Calculated properties

MoSe2, sheet by PBEsol -> electron affinity 3.8 eV
FePtNi2 (Pmmm, No. 47) by EAM (force field) -> volume 12 Å³ per atom
YInN2 (R-3m, No. 166) by rev-vdW-DF2 -> volume 14 Å³ per atom
InCd3 (Pm-3m, No. 221), same cell size and shape as NbCd3 by PBEsol -> mean distance to the nearest neighbour 2.988 Å, mean distance from the In site to its 12 nearest neighbours 2.988 Å
AgNiRhF6 (P4_2nm, No. 102) by PBE+U -> net magnetic moment 0.2 μB per atom
ordered In0.5Al1.5O3 (R-3, No. 148), same cell size and shape as GaAl3O6 by PBEsol -> shear modulus (Hill average) 127.3 GPa, Young's modulus (Hill average) 326.8 GPa, elastic constant C11 509.8 GPa, elastic constant C12 197.7 GPa, elastic constant C13 126.8 GPa
zinc-blende ZnO, [111] axis strained uniaxially by +1.5% by GW (G0W0 from LDA) -> theoretical band gap 2.1 eV [experiment: unstrained ZnO (zinc blende, F-43m): band gap = 3.27 eV]
GeSi2 (P-3m1, No. 164) by SevenNet-0 (machine-learned potential) -> volume 21 Å³ per atom
Al4As3PO16 (I-4, No. 82), [001] axis strained uniaxially by +3% by PBE -> mean electron effective mass 0.66 electron masses
Sr2Mn2O5 (Pbam, No. 55), FM by LDA+U -> largest spin moment on one atom 3.684 μB [experiment: Sr2Mn2O5 (Pbam): ordered moment = 3.44 μB (for Mn, 20 K, neutron powder diffraction)]
ordered MoSe0.5S1.5, 2D form, +1.6% uniaxial strain along the shortest lattice vector, other dimensions fixed by HSE06@PBE -> ionization potential 5.9 eV
InCl3, 2D form by PBE0@PBE -> ionization potential 9.6 eV